DFT results

* stannite-type Cu$_{2}$MnS$_{4}$Sn, biaxially strained by +1.5% in the (100) plane: PBE calculated VBM–CBM gap 0.0 eV [experiment: unstrained Cu2MnS4Sn (stannite, I-42m): band gap = 1.59 eV (direct)]
* Ge$_{7}$Ni$_{6}$Pd$_{2}$Si [Pm], ε$_{biax}$ = +1% in the (001) plane, all other strains zero: AM05 calculated VBM–CBM gap 0.0 eV
* monoclinic GaAlO3 [C2/m], +3.6% shear strain between [001] and [010]: GLLB-SC calculated VBM–CBM gap 5.9 eV [experiment: GaAlO3 (alloy, R-3c): band gap = 6.45 eV (film, XPS energy-loss onset)]
* CHfNNb [R3m], biaxially strained by +1.5% in the (0001) plane: PBEsol calculated VBM–CBM gap 0.0 eV
* CN$_{2}$Nb$_{2}$Ta [C2/m], 8 GPa: r2SCAN calculated VBM–CBM gap 0.0 eV
* MgW [Cmmm], -3% biaxial strain in the (010) plane: PBEsol calculated VBM–CBM gap 0.0 eV
* Rb2SnGeBr6 [P4/mmm], on the lattice of Rb2SnGeI6: HSE06 calculated VBM–CBM gap 1.5 eV
* CsI [Fm-3m], biaxially strained by -3% in the (001) plane: HSE06@PBE calculated VBM–CBM gap 5.0 eV [experiment: unstrained CsI (Pm-3m): band gap = 6.2 eV]
* ordered Al$_{0.75}$In$_{0.25}$As [P-43m]: LDA calculated VBM–CBM gap 1.2 eV
* AlO$_{3}$Y [R32], 4 GPa: r2SCAN calculated VBM–CBM gap 4.9 eV
* N$_{3}$Nb$_{2}$V [P-6m2]: revTPSS calculated VBM–CBM gap 0.0 eV
* ordered Si$_{0.5}$Ge$_{0.5}$ [R-3m]: optB88-vdW calculated VBM–CBM gap 0.4 eV [experiment: Si0.5Ge0.5 (alloy, amorphous): optical gap = 1.45 eV (film, hydrogenated a-Si,Ge:H, about 50 at.% Ge, glow discharge, Tauc plot)]
* O$_{9}$Pb$_{3}$Ti$_{2}$Zr [Pmm2], biaxially strained by +2% in the (001) plane: HSEsol calculated VBM–CBM gap 3.3 eV
* CGe$_{4}$Sn [P2$_{1}$]: PBE calculated VBM–CBM gap 0.4 eV
* antifluorite K$_{2}$Te: AM05 calculated VBM–CBM gap 2.2 eV
* Ba3ZrSn2O9 [Pmmm], on the lattice of Ba3ZrTi2O9: PBE calculated VBM–CBM gap 1.9 eV
* Co$_{2}$Si$_{2}$Y [I4/mmm]: PBE calculated VBM–CBM gap 0.0 eV
* H$_{3}$LuO$_{3}$ [P6$_{3}$], biaxially strained by +3% in the (11-20) plane: HSE06@PBE calculated VBM–CBM gap 5.6 eV
* ordered Cd$_{0.75}$Zn$_{0.25}$S [Cm], uniaxially strained by -1.2% along [100]: optB88-vdW calculated VBM–CBM gap 1.3 eV
* bismuthinite (Bi$_{2}$S$_{3}$) [Pnma]: PBE+D3(BJ) calculated VBM–CBM gap 1.2 eV [experiment: band gap = 1.3 eV (298 K)]
* zinc-blende PbSe: rVV10 calculated VBM–CBM gap 0.4 eV [experiment: PbSe (halite, Fm-3m): band gap = 0.27 eV]
* AgORb [I4/mmm], biaxially strained by -0.5% in the (100) plane: r2SCAN calculated VBM–CBM gap 1.8 eV
* Al4P2AsSb [Amm2]: PBE calculated VBM–CBM gap 0.5 eV
* BaO$_{6}$SrTi$_{2}$ [Fm-3m], biaxially strained by -4.5% in the (001) plane: LDA+U calculated VBM–CBM gap 2.1 eV [experiment: Ba0.5Sr0.5TiO3 (alloy, Pm-3m): optical gap = 3.2 eV (film, spin-coated at 8000 rpm on Si(100), annealed 850 C, reflectance Tauc plot)]